chalcopyrite CuGaS<sub>2</sub>, (001)-plane biaxial strain: +0.75% | hybrid DFT (HSE06) (remark: without LO-TO splitting) | highest phonon wavenumber at q = 0 (without LO–TO splitting): 360 cm^-1 [measured: unstrained CuGaS2 (chalcopyrite, I-42d): highest zone-centre phonon = 372 cm⁻¹ (Raman spectroscopy)]
Cs<sub>2</sub>Se<sub>3</sub>Ti (Cmcm), (010)-plane biaxial strain: +2% | DFT (PBEsol) (remark: without LO-TO splitting) | highest phonon wavenumber at q = 0 (without LO–TO splitting): 354 cm^-1
CMgN<sub>2</sub> (C2/m) | DFT (r2SCAN) | unit cell dimension a: 5.638 Å | b lattice parameter: 3.255 Å | c: 5.072 Å | theoretical density: 2.472 g/cm³ | average nearest-neighbor distance: 1.467 Å | average nearest-neighbor distance around Mg (CN = 6): 2.192 Å
Y4NbV3Si4 (I-42m), on the lattice of Sc4NbV3Si4 | DFT (r2SCAN) | lowest optical phonon frequency at Γ (imaginary shown as negative): 132.2 cm^-1
TiTaMoAl (F-43m) | AM05 (remark: doubtful: the average over energy may be far from the value at the Fermi level itself, and can even change the other way) | D(E) averaged from about 0.2 eV below to about 0.2 eV above E<sub>F</sub>: 0.362 states/eV per atom
AlKO<sub>4</sub>Si (I-4), (110)-plane biaxial strain: +2.4% | HLE17 | calculated VBM–CBM gap: 6.06 eV
MnNaSb (P4/nmm), -1.5% [100] uniaxial strain | hybrid DFT (HSE06) | maximum zone-centre vibrational frequency of the computational cell: 205.3 cm^-1 | maximum local spin moment: 4.586 μB | strain energy: 0.945 meV per atom | applied uniaxial stress (σ > 0 for tension): -0.797 GPa [measured: unstrained MnNaSb (P4/nmm): ordered moment = 4.08 μB (for Mn, at 24 K, by neutron diffraction)]
As<sub>3</sub>Cd<sub>2</sub>Ge<sub>2</sub>P (C2) | PET-OMAD-S (machine-learned potential) | G<sub>VRH</sub>: 28.19 GPa | VRH Young's modulus: 73.42 GPa | Poisson's ratio (Voigt–Reuss–Hill average): 0.302 | isotropic aggregate V<sub>P</sub>: 4.306 km s⁻¹ | speed of sound (shear waves, polycrystal): 2.293 km s⁻¹ | elastic-constant Debye temperature T<sub>D</sub>: 263.6 K